Computed values

Calculations on the neutral Ti vacancy in NaBiTi2O6 (P4mm) (calculated in a cell of 40 atoms) with DD-RSH-CAM yield a theoretical max. energy gap near E_F of 4.911 eV and a theoretical gap between the highest occupied and lowest unoccupied levels of 4.911 eV. When undoped NaBiTi2O6 (alloy, R3c) is measured, the band gap is 3.26 eV (diffuse reflectance).
Calculations on the neutral O vacancy (site 4 of 8) in Ag2Te3Mo3O16 (C2) (calculated in a cell of 24 atoms) with DD-r2SCANH yield a theoretical max. energy gap near E_F of 2.783 eV and a theoretical gap between the highest occupied and lowest unoccupied levels of 2.783 eV. As measured, undoped Ag2Te3Mo3O16 (C2) has a band gap of 2.85 eV.
Calculations on substitutional Bi on the Si site in LiGaSi2O6 (C2/c) (on 1 of 8 sublattice sites) with HSEsol yield a theoretical max. energy gap near E_F of 2.897 eV, a theoretical gap between the highest occupied and lowest unoccupied levels of 1.490 eV, a net magnetic moment of the simulation cell (spin only) of 1 μB and a largest atomic spin magnetic moment of 0.265 μB.
With HSE06, we obtain for substitutional Pt on the Cu site in chalcopyrite CuGaTe2 (on 1 of 8 sublattice sites) a theoretical max. energy gap near E_F of 0.819 eV and a theoretical gap between the highest occupied and lowest unoccupied levels of 0.000 eV. In experiments on undoped CuGaTe2 (chalcopyrite, I-42d), the band gap is 1.24 eV (direct).
With MN15, we obtain for a neutral Li interstitial in Tl2CrFeF6 (I4/mmm) (30-atom cell) (remark: doubtful) a theoretical max. energy gap near E_F of 2.943 eV and a theoretical gap between the highest occupied and lowest unoccupied levels of 0.000 eV.
Calculations on Zn substituting for Ga (site 3 of 3) in Ga3B2P5 (R3m) (1 in 9) with HSE06 (remark: doubtful) yield a theoretical max. energy gap near E_F of 1.059 eV, a net magnetic moment of the simulation cell (spin only) of 0.000 μB and a largest atomic spin magnetic moment of 0.000 μB.
With DD-RSH-CAM, we obtain for substitutional Cd on the In site in InPO4 (I41/amd) (on 1 of 6 sublattice sites) a theoretical max. energy gap near E_F of 5.216 eV, a theoretical gap between the highest occupied and lowest unoccupied levels of 0.000 eV, a net magnetic moment of the simulation cell (spin only) of 1 μB and a largest atomic spin magnetic moment of 0.190 μB. In the lab, undoped InPO4 (Cmcm) shows a band gap of 3.8 eV.
Calculations on Sc substituting for Zn in zinc-blende ZnSe (F-43m) (1 in 16) with SCAN+rVV10 yield a theoretical max. energy gap near E_F of 1.843 eV and a theoretical gap between the highest occupied and lowest unoccupied levels of 0.000 eV. Measurements on undoped ZnSe (zincblende, F-43m) find a band gap of 2.82 eV (direct).
Calculations on Li2TaBiO6 (R3) with TASK yield a theoretical max. energy gap near E_F of 2.337 eV and a theoretical gap between the highest occupied and lowest unoccupied levels of 2.337 eV.
Calculations on the neutral O vacancy (next to 1 Ge and 2 Ti) in TiGeO4 (P21212) (calculated in a cell of 24 atoms) with DD-RSH-CAM yield a theoretical max. energy gap near E_F of 3.408 eV and a theoretical gap between the highest occupied and lowest unoccupied levels of 3.408 eV.
With HSE06, we obtain for a neutral Cd interstitial in H8CdCuO4Cl4 (P-1) (calculated in a cell of 36 atoms) a theoretical max. energy gap near E_F of 3.427 eV, a theoretical gap between the highest occupied and lowest unoccupied levels of 3.427 eV, a net magnetic moment of the simulation cell (spin only) of 0.000 μB and a largest atomic spin magnetic moment of 0.000 μB.
With HSE06, we obtain for a neutral S interstitial in Pb4SnS5 (C2/m) (calculated in a cell of 30 atoms) a theoretical max. energy gap near E_F of 0.983 eV and a theoretical gap between the highest occupied and lowest unoccupied levels of 0.983 eV. Experiment gives undoped Pb0.8Sn0.2S (alloy, Pnma) a band gap of 1.22 eV (295 K, diffuse reflectance).
With DD-RSH-CAM, we obtain for substitutional Si on the Zn site (6-fold site) in ordered inverse spinel Zn2TiO4 (on 1 of 8 sublattice sites) (remark: doubtful: a hybrid seldom loses a moment, so this one has probably kept a false state from its start) a theoretical max. energy gap near E_F of 3.000 eV, a theoretical gap between the highest occupied and lowest unoccupied levels of 3.000 eV, a net magnetic moment of the simulation cell (spin only) of 0.000 μB and a largest atomic spin magnetic moment of 0.754 μB. As measured, undoped Zn2TiO4 (cubic inverse spinel, Fd-3m) has an optical gap of 3.44 eV (direct Tauc plot, phase assigned within multiphase powder, diffuse reflectance Tauc plot).
Calculations on V substituting for Si in Lu2Si2O7 (C2/m) (1 in 6) with HSE06 yield a theoretical max. energy gap near E_F of 3.062 eV, a theoretical gap between the highest occupied and lowest unoccupied levels of 3.062 eV, a net magnetic moment of the simulation cell (spin only) of 1 μB and a largest atomic spin magnetic moment of 0.783 μB. Measurements on undoped Lu2Si2O7 (C2/m) find an optical gap of 7.15 eV (10 K, exciton peak in synchrotron VUV luminescence excitation).
With LDA, we obtain for substitutional Sb on the Ge site (site 7 of 7) in SnSi6Ge7 (Cm) (on 1 of 21 sublattice sites) a theoretical max. energy gap near E_F of 0.272 eV and a theoretical gap between the highest occupied and lowest unoccupied levels of 0.000 eV.
With PBEsol, we obtain for substitutional Sb on the Ta site in orthorhombic LaTaO4 (on 1 of 4 sublattice sites) a theoretical max. energy gap near E_F of 3.680 eV and a theoretical gap between the highest occupied and lowest unoccupied levels of 3.680 eV.